Simulation summary

| Compound | Symmetry | System | experiment | Theory | Remark | Result |
|---|---|---|---|---|---|---|
| AuCa2N | Fm-3m, cubic | at 5 GPa | AuCa2N (Cmcm) at ambient pressure: volume 19.89 Å³/atom (diffraction) | MACE-MPA-0 (machine-learned potential) | - | volume per atom 19 Å³ per atom |
| CaS2 | I4/mmm | - | - | DFT (PBE) | - | CBM effective mass 0.57 m_0 |
| ordered InSe0.75S0.25 | P3m1, trigonal | - | - | rev-vdW-DF2 | - | theoretical E_gap 0.3 eV |
| wurtzite GaAs | P6_3mc, hexagonal | [0001] axis strained uniaxially by +3.6% | GaAs (P63mc): highest zone-centre phonon 267 cm⁻¹ (nanostructure, Raman scattering at room temperature) | MACE-MPA-0 (machine-learned potential) | without LO-TO splitting | highest phonon wavenumber at q = 0 (without LO–TO splitting) 241 cm⁻¹ |
| InF3 | Pm-3m | -3% biaxial strain in the (110) plane, other dimensions held | unstrained InF3 (R-3c): band gap 8.2 eV | DFT (PBE) | - | theoretical Eg (direct) 4.566 eV |
| Hg3PtSe3Te | P4/mmm, tetragonal | - | - | PET-OMat-S (machine-learned potential) | - | ΔEf 0.0 eV per atom |
| ordered In0.5Ga0.5S0.25Se0.75 | P3m1, trigonal | [11-20] axis strained uniaxially by -2% | - | HSE06 hybrid DFT | - | theoretical E_gap 1.4 eV |
| Pd2SrAs2 | P4/mmm, tetragonal | - | - | DFT (PBE) | - | near-Fermi-level density of states (DOS, window half-width ≈ 0.2 eV) 0.400 states/eV per atom |
| fluorite-type Al2Pt | - | (001)-plane biaxial strain: -1% | - | PET-OMAD-S (machine-learned potential) | without LO-TO splitting | highest phonon wavenumber at q = 0 (without LO–TO splitting) 306 cm⁻¹ |
| MgSiSb2 | P4/mmm, tetragonal | - | - | MACE-MPA-0 (machine-learned potential) | doubtful: it relaxed to a cell whose proportions differ from the given one's by over 8% | ΔEf 0.2 eV per atom |
| gray selenium (Se) | - | - | - | r2SCAN+D3(BJ) | doubtful: it includes the strain energy of another functional's geometry | total energy with respect to the P3121 structure -0.01 meV atom⁻¹ |
| full-Heusler AlRu2Ti | - | - | - | r2SCAN+rVV10 | - | stiffness matrix element C44 102.0 GPa; Poisson's ratio from the Hill-averaged bulk and shear moduli 0.306; aggregate compressional wave velocity VP 6.659 km/s; polycrystalline transverse sound velocity 3.521 km/s; θD^el 488.4 K |
| HfSe2 | - | freestanding sheet | - | HSE06 hybrid DFT | - | conduction band minimum below the vacuum level 4.8 eV |
| GaCuSiO4 | I2_12_12_1, orthorhombic | at 3 GPa | - | GLLB-SC | - | theoretical Eg (direct) 2.287 eV |
| cubic Mg2Ge | - | - | band gap 0.54 eV (polycrystal) | HSE06 hybrid DFT | - | theoretical E_gap 0.5 eV |
| Bi3Au | Pm-3m, cubic | - | - | SevenNet-0 (machine-learned potential) | - | total energy with respect to the Fm-3m structure 3.41 meV atom⁻¹ |
| hexagonal diamond Si | - | - | Si (cubic diamond, Fd-3m): bulk modulus 98 GPa (298 K) | GFN1-xTB (tight binding) | - | bulk modulus 83 GPa |
| NbTiN2 | P4/mmm, tetragonal | - | - | DFT (PBE) | - | volume per atom 10 Å³ per atom |
| Nb3Hf5C8 | P4/mmm, tetragonal | (100)-plane biaxial strain: -1.5% | - | DFT (PBEsol) | - | volume per atom 11 Å³ per atom |
| Sn7Si3 | Imm2 | - | - | PET-OMAD-S (machine-learned potential) | - | volume per atom 24 Å³ per atom |
| ordered Mg0.25Hg0.25Zn0.5Te | Cm, monoclinic | - | - | PET-OMat-S (machine-learned potential) | - | bulk modulus 37 GPa |
| Li3AlAs2Mo2O14 | P-1 | +1.2% uniaxial strain along [001] | - | DFT (PBE) | - | E_strain 0.389 meV atom⁻¹; uniaxial stress (tension positive) 1.240 GPa |
| tetragonal HfSrO3 | - | - | HfSrO3 (Pnma): band gap 6.1 eV (film, spectroscopic ellipsometry) | GW (G₀W₀@PBEsol) | - | theoretical Eg (direct) 5.887 eV |
| Mn3Fe3Ni4 | P4/mmm | - | - | PET-OMat-S (machine-learned potential) | - | Hill shear modulus 84.07 GPa; Young's modulus (Voigt–Reuss–Hill average) 200.4 GPa; stiffness matrix element C11 245.8 GPa; stiffness matrix element C12 -28.99 GPa; stiffness matrix element C13 89.96 GPa; stiffness matrix element C33 206.3 GPa |
| CrWO6 | P2_1/m, monoclinic | - | - | rev-vdW-DF2 | - | CBM effective mass 1.16 m_0 |
| W3MoTe8 | P-6m2 | - | - | r2SCAN meta-GGA | doubtful | CBM effective mass 0.50 m_0 |
| ordered Ge1.5Si1.5N4 | P-6, hexagonal | [11-20] axis strained uniaxially by -1% | - | DFT (PBEsol) | - | length of lattice vector a 7.841 angstrom; cell length c 2.998 angstrom; density 4.341 g cm⁻³; average nearest-neighbor distance ⟨dNN⟩ 1.763 angstrom; shortest N–neighbor distance in the first coordination shell 1.731 angstrom; largest N–ligand distance in the first coordination shell 1.854 angstrom |
| Co4Ag2PtNi | P4/mmm, tetragonal | - | - | vdW-DF | - | net spin moment 1.0 μB/atom |
| ordered PbHf0.5Ti0.5O3 | P4mm, tetragonal | - | - | r2SCAN meta-GGA | - | mh* (harmonic average over directions) 0.551 m_0; total energy with respect to the P4/mmm structure -34.13 meV atom⁻¹ |
| NdOCl | Cmme, orthorhombic | [100] axis strained uniaxially by -2% | - | DFT (PBE) | - | length of lattice vector a 5.548 angstrom; unit-cell edge length b 5.700 angstrom; cell length c 7.034 angstrom; density 5.843 g cm⁻³; average nearest-neighbor distance ⟨dNN⟩ 2.583 angstrom; shortest O–neighbor distance in the first coordination shell 2.330 angstrom |
| SiO2 | Ima2, orthorhombic | (001)-plane biaxial strain: -1% | unstrained SiO2 (P42/mnm): optical gap 8.75 eV (single crystal, 290 K, optical absorption threshold) | HSEsol | - | theoretical Eg (direct) 7.729 eV |
| CdNa2Se2O6 | R-3m, rhombohedral | - | - | MACE-MPA-0 (machine-learned potential) | - | minimum optical phonon frequency ω_min at the Γ point (imaginary modes negative) -130.3 cm⁻¹ |